DFT results

EAM (force field) predicts that CoCuAl2 (space group P3m1, No. 156) (remark: doubtful: it relaxed to a cell whose proportions differ from the given one's by over 8%; without LO-TO splitting) has a highest optical phonon frequency at Γ of 310 1/cm.
As measured, unstrained TiO2 (anatase, I41/amd) has a highest zone-centre phonon of 639 cm⁻¹ (powder, Raman). DFT-LDA predicts that anatase TiO2 (space group I41/amd, No. 141) (+1% uniaxial strain parallel to [001]) (remark: without LO-TO splitting) has a highest optical phonon frequency at Γ of 647 1/cm.
DFT (PBEsol) predicts that CuPt-ordered In0.5Ga0.5Sb (remark: without LO-TO splitting) has a highest optical phonon frequency at Γ of 207 1/cm.
DFT (PBEsol) predicts that ordered Ge0.75Si0.25 (space group P63mc, No. 186) (biaxial ε_∥ = -2.4%, (0001) plane) (remark: without LO-TO splitting) has a highest optical phonon frequency at Γ of 416 1/cm.
DFT (PBEsol) gives a 2D sheet of ordered GaSe0.5S0.5 (remark: without LO-TO splitting) a highest optical phonon frequency at Γ of 355 1/cm.
PET-OMAD-S (machine-learned potential) gives InGa2AlSb4 (space group Pmm2, No. 25) (remark: without LO-TO splitting) a highest optical phonon frequency at Γ of 317 1/cm.
PET-OMAD-S (machine-learned potential) gives PtNiSi2 (space group Pmc21) (at 10 GPa) (remark: without LO-TO splitting) a highest optical phonon frequency at Γ of 436 1/cm.
MACE-MPA-0 (machine-learned potential) predicts that Sn5C3Ge2 (space group R3m) (remark: without LO-TO splitting) has a highest optical phonon frequency at Γ of 819 1/cm.
GFN1-xTB (tight binding) predicts that Al6P4SbAs (space group Cm, No. 8) (remark: without LO-TO splitting) has a highest optical phonon frequency at Γ of 418 1/cm.
PET-MAD-S 1.6 (machine-learned potential) gives ordered Ge2.5Sn0.5N4 (space group Pm, No. 6) (remark: without LO-TO splitting) a highest optical phonon frequency at Γ of 935 1/cm.
Experiment gives unstrained NbP (I41md) a highest zone-centre phonon of 391 cm⁻¹ (single crystal, Raman at room temperature). PET-MAD-S 1.6 (machine-learned potential) predicts that NbP (space group I41md, No. 109) (+1.5% uniaxial strain parallel to [001]) (remark: without LO-TO splitting) has a highest optical phonon frequency at Γ of 357 1/cm.
PET-MAD-S 1.6 (machine-learned potential) gives B19 TiPd (space group Pmma) (+3% uniaxial strain along [010]) (remark: without LO-TO splitting) a highest optical phonon frequency at Γ of 239 1/cm.